{"compound": "anatase HfO2", "system": "+1% (001) biaxial strain, out-of-plane dimension fixed", "method": "vdW-DF", "remark": "without LO-TO splitting", "highest Γ-point phonon frequency [cm⁻¹]": 601, "experiment": "unstrained HfO2 (P21/c): highest zone-centre phonon = 773 cm⁻¹ (Raman scattering)"}
{"compound": "trigonal W3ReSe4Te4", "space_group": "P3m1, no. 156", "method": "SevenNet-0 (machine-learned potential)", "remark": "doubtful: it includes the strain energy of another functional's geometry", "formation energy per atom [eV atom⁻¹]": -0.3}
{"compound": "monoclinic SnK2GeBr6", "space_group": "Pm, no. 6", "method": "r2SCAN", "formation energy per atom [eV atom⁻¹]": -1.3}
{"compound": "LiBO2", "space_group": "P21/c", "method": "revPBE+D3", "harmonic average of the effective mass of holes over crystal directions [m_0]": 2.323}
{"compound": "monoclinic GaCo2LiO4", "space_group": "C2/m, no. 12", "system": "pressure: 8 GPa", "method": "PBEsol", "V/N [Å³ per atom]": 9}
{"compound": "orthorhombic CsGeI3", "space_group": "Pnma, no. 62", "method": "r²SCAN+rVV10", "calculated energy band gap [eV]": 2.4, "experiment": "CsGeI3 (phase not stated): band gap = 1.63 eV (direct)"}
{"compound": "monoclinic In2GeSiO7", "space_group": "Cm, no. 8", "method": "SCAN", "electron effective mass [m_0]": 0.30}
{"compound": "monoclinic NbO2", "space_group": "C2/m, no. 12", "method": "r2SCAN", "formation energy per atom [eV atom⁻¹]": -2.8, "experiment": "NbO2 (I41/a): formation enthalpy = -194 kcal/mol (298 K)"}
{"compound": "hexagonal AuLuGe", "space_group": "P6_3mc, no. 186", "system": "uniaxial [11-20] strain of +0.75%", "method": "revPBE", "remark": "doubtful", "density of states within about 0.2 eV of the Fermi energy [states/eV per atom]": 0.149}
{"compound": "rhombohedral MgHgSeTe", "space_group": "R3m, no. 160", "method": "PBE", "C33 [GPa]": 59.25, "C44 [GPa]": 11.28, "ν_VRH": 0.338, "polycrystalline P-wave velocity [km s⁻¹]": 3.151, "transverse elastic wave velocity in the polycrystal [km s⁻¹]": 1.560, "Debye characteristic temperature from elastic data [K]": 164.4}
{"compound": "cubic BaCl2", "space_group": "Fm-3m", "system": "+1.5% uniaxial strain along [001], other dimensions held", "method": "GW (G0W0@PBE)", "calculated minimum direct band gap [eV]": 7.901}
{"compound": "cubic PbCdCs2Br6", "space_group": "Fm-3m, no. 225", "system": "+2% (001) biaxial strain, out-of-plane dimension fixed", "method": "PBEsol", "harmonic average of the effective mass of holes over crystal directions [m_0]": 0.510, "strain-induced change in total energy [meV atom⁻¹]": 5.094, "average in-plane stress (tensile positive) [GPa]": 1.092}
{"compound": "rhombohedral Mg5LiO3F5", "space_group": "R3m, no. 160", "method": "vdW-DF2", "formation energy per atom [eV atom⁻¹]": -3.5}
{"compound": "tetragonal ZrPbO2Se", "space_group": "P4mm, no. 99", "system": "under biaxial strain of +1% in the (100) plane", "method": "LDA", "V/N [Å³ per atom]": 19}
{"compound": "monoclinic Zn2MnTe3", "space_group": "Cm, no. 8", "system": "uniaxial [100] strain of -1.6%", "method": "PET-OMat-S (machine-learned potential)", "V/N [Å³ per atom]": 30}
{"compound": "rhombohedral Al2GaB2N5", "space_group": "R3m, no. 160", "system": "-3.6% axial strain along [0001] at fixed cross-section", "method": "SevenNet-l3i5 (machine-learned potential)", "strain-induced change in total energy [meV atom⁻¹]": 21.49, "uniaxial stress σ (positive in tension) [GPa]": -21.80}
{"compound": "tetragonal Ge4SeTe3", "space_group": "P4/mmm, no. 123", "method": "LDA", "remark": "doubtful: the gap is so narrow that the bands may be crossed or inverted", "calculated minimum direct band gap [eV]": 0.030}
{"compound": "MoW2Te2SSe3", "system": "free-standing 2D crystal, both in-plane lattice constants changed by +1.5%", "method": "HSE06@PBE", "calculated energy band gap [eV]": 1.7}
{"compound": "rhombohedral Au3AsS3", "space_group": "R3c, no. 161", "method": "SevenNet-0 (machine-learned potential)", "V/N [Å³ per atom]": 24}
{"compound": "trigonal InGaCu2O4", "space_group": "P-3m1, no. 164", "method": "r2SCAN", "formation energy per atom [eV atom⁻¹]": -1.4}
{"compound": "hexagonal Y2O3", "space_group": "P-3m1, no. 164", "system": "pressure: 2.5 GPa", "method": "SevenNet-0 (machine-learned potential)", "V/N [Å³ per atom]": 14, "experiment": "Y2O3 (Ia-3) at ambient pressure: volume = 14.87 Å³/atom (diffraction)"}
{"compound": "monoclinic Nb2TaRb3O9", "space_group": "Cm, no. 8", "method": "PBEsol", "harmonic average of the effective mass of holes over crystal directions [m_0]": 1.869}
{"compound": "hexagonal SiGe", "space_group": "P6_3mc, no. 186", "system": "under biaxial strain of -4.5% in the (11-20) plane", "method": "PBEsol", "calculated energy band gap [eV]": 0.0, "experiment": "Si0.5Ge0.5 (alloy, amorphous): optical gap = 1.45 eV (film, hydrogenated a-Si,Ge:H, about 50 at.% Ge, glow discharge, Tauc plot)"}
{"compound": "hexagonal BAs", "space_group": "P6_3/mmc, no. 194", "system": "under biaxial strain of +1% in the (0001) plane", "method": "rev-vdW-DF2", "softest optical mode frequency at q = 0 (negative if unstable) [cm⁻¹]": 26.79}
{"compound": "monoclinic Pb2SiSe4", "space_group": "P2_1/c, no. 14", "method": "PBEsol", "shortest Se–neighbor distance in the first coordination shell [Å]": 2.280, "maximum first-shell bond length around selenium [Å]": 2.293}
{"compound": "monoclinic Mo3TiN4", "space_group": "P2/m, no. 10", "method": "SevenNet-l3i5 (machine-learned potential)", "formation energy per atom [eV atom⁻¹]": -0.7}
{"compound": "monoclinic ZnCdBr4", "space_group": "P2/m, no. 10", "method": "rev-vdW-DF2", "V/N [Å³ per atom]": 27}
{"compound": "rhombohedral ScInO3", "space_group": "R3m, no. 160", "method": "PBEsol", "lattice parameter a [Å]": 3.424, "c [Å]": 18.90, "density [g/cm³]": 5.393, "average nearest-neighbour interatomic distance [Å]": 2.081}
{"compound": "L12 CoNi3", "space_group": "Pm-3m", "method": "PBEsol", "total magnetic moment per atom [Bohr magnetons per atom]": 0.9, "experiment": "Co0.25Ni0.75 (alloy, Fm-3m): saturation moment per atom = 0.89 μB"}
{"compound": "orthorhombic V2CaO4", "space_group": "Pnma, no. 62", "method": "PBE+U", "total magnetic moment per atom [Bohr magnetons per atom]": 0.0}
{"compound": "rhombohedral CdCl2", "space_group": "R-3m, no. 166", "method": "PBE0@PBE", "calculated minimum direct band gap [eV]": 5.724, "experiment": "band gap = 6.4 eV (single crystal, near-normal-incidence reflectance)"}
{"compound": "triclinic Sn2Si7C", "space_group": "P1, no. 1", "method": "SevenNet-l3i5 (machine-learned potential)", "remark": "doubtful: it relaxed to a cell whose proportions differ from the given one's by over 8%; without LO-TO splitting", "highest Γ-point phonon frequency [cm⁻¹]": 645}